Computed values

crystal	space group	system	functional	remark	result	measured
MnAl2Te4	#42	Cr_Mn center, 1 in every 4 substituted	PBEsol	-	energy of substitution 0.78 eV	-
wurtzite ZnO (11-20)	#186	6.6 Å thin film	LDA	-	E_vac − E_CBM 5.13 eV	electron affinity 4.38 eV ((11-20) face)
diamond-cubic Ge	#227	B_Ge center, 1 in every 54 substituted	PBE	-	a-axis length 5.723 Å; average nearest-neighbor distance at the 4-coordinate dopant site 2.181 Å; ΔV/V (per-atom volumes) -2.362 %	-
MgHfTiO5	Amm2	-	MACE-MPA-0 (machine-learned potential)	-	E_form -3.31 eV atom⁻¹	-
α-Sn	#227	-	GFN1-xTB (tight binding)	-	average volume per atom 34.4 Å^3/atom	volume 34.19 Å³/atom (diffraction)
LaSbO4	Pbcn	(010) surface, 19.4 Å film	PBE	-	E_vac − E_CBM 2.46 eV	-
TaMoC2 (11-20)	#187	7.4 Å thin film	r2SCAN	-	specific surface energy 3.09 J m-2	-
WMoS2Se2	#6	-	PBE+D3(BJ)	-	a-axis length 5.576 Å; b-axis length 3.219 Å; unit-cell parameter c 6.455 Å; ρ_calc 7.510 g/cm³; mean nearest-neighbour distance 2.445 Å; β (conventional cell) 106.7 deg	-
tetragonal ZrO2 (100)	-	10.7 Å thin film	PBE	-	ionization potential (IP) 5.58 eV	-
Ag2Al5	#166	-	PBE	doubtful	average DOS within approximately ±0.4 eV of the Fermi level 0.357 states/eV per atom	-
Cd3Hg2S3Se2 (11-20)	#160	6.4 Å thin film	r2SCAN	-	E_vac − E_CBM 4.29 eV	-
Sn2SbS2I3	Cmc21	sheet, 1 layer	LDA	-	hole eff. mass (directional harmonic avg.) 2.804 m0	-
CrFeSb2	#164	-	PET-OMat-S (machine-learned potential)	-	frequency of the lowest Γ-point optical mode (negative values denote imaginary frequencies) 134.7 1/cm	-
hexagonal close-packed Ru (0001)	-	4.3 Å thin film	r2SCAN	-	computed band gap 0.00 eV	bulk Ru (P63/mmc): band gap 0 eV (a metal, no gap)
InGaO3	#194	Ge_Ga center, 1 in every 6 substituted	PET-MAD-S 1.6+D3(BJ) (machine-learned potential)	-	energy of substitution 1.09 eV	-
CdHgSSe (11-20)	#160	8.5 Å thin film	HSE06	-	E_vac − E_CBM 4.26 eV	-
beta-Si3N4	-	V_N⁰ center (site 1 of 2), cell size N_atoms = 28	PBEsol	-	total magnetic moment per cell 0.999 Bohr magnetons; maximum site-projected spin moment 0.101 Bohr magnetons	-
MnSe2O6	#14	Sb_Se center, doped with 25% antimony	r2SCAN	-	a-axis length 5.128 Å; b-axis length 6.663 Å; unit-cell parameter c 8.944 Å; average nearest-neighbor distance at the 3-coordinate dopant site 1.934 Å; ΔV/V (per-atom volumes) 0.761 %	-
BiSbSeTe2	-	P_Se center in a sheet, 1 in every 4 substituted	PW91	-	work function 5.15 eV	-
Al7GaP4As4	#25	-	PBE0@PBE	-	computed largest spacing between adjacent energy levels near the Fermi level 2.551 eV; computed HOMO-LUMO energy gap ΔE_HL 2.551 eV	-
Ta3Nb2VAsP5	#8	-	PBEsol	-	average volume per atom 15.4 Å^3/atom	-
ScInAl2O6	#146	-	HSE06	-	computed band gap 5.03 eV	-
NbVC (010)	#11	4.5 Å thin film	optB88-vdW	doubtful: it includes the strain energy of another functional's geometry	specific surface energy 3.15 J m-2	-
BeMgO2 (11-20)	#156	6.1 Å thin film	PBE	-	specific surface energy 0.55 J m-2	-
TiNbRu2 (110)	#123	8.6 Å thin film	r2SCAN	doubtful	average DOS within approximately ±0.2 eV of the Fermi level 0.705 states/eV per atom	-
HfW2Ti5C8	#12	V_W⁰ center, cell size N_atoms = 32	r2SCAN	-	average DOS within approximately ±0.4 eV of the Fermi level 0.220 states/eV per atom	-
In3GaAlP5	R3m	Pb substituting for In (site 3 of 3), 11.1% Pb	PBEsol	-	a-axis length 4.059 Å; unit-cell parameter c 49.77 Å; average nearest-neighbor distance at the 4-coordinate dopant site 2.648 Å; ΔV/V (per-atom volumes) 1.573 %	-
SnSi5	#156	-	PBE	-	G_Hill 51.13 GPa; VRH Young's modulus 124.9 GPa; elastic stiffness coefficient c11 147.8 GPa; elastic stiffness coefficient c12 40.28 GPa; elastic stiffness coefficient c13 33.40 GPa; elastic stiffness coefficient c33 163.0 GPa	-
Al3Ga5As8	#8	-	HSE03	-	computed band gap 1.68 eV	-
InF3	#167	-	PBEsol	-	average ε_∞ 2.355; direction-averaged n(0) 1.535; birefringence (n_e − n_o) 0.015	refractive index 1.453 (at 589 nm, only one index listed)
Al3P2As (11-20)	#156	3.9 Å thin film	HSE06@PBE	-	computed band gap 2.90 eV	-
HfZrTa2Nb2V2C8	#160	-	SevenNet-0 (machine-learned potential)	doubtful: the cell and its end members may not have kept one structure	enthalpy of mixing ΔH_mix from the R3m end members ZrTaNbVC4 and HfTaNbVC4 0.101 meV atom⁻¹	-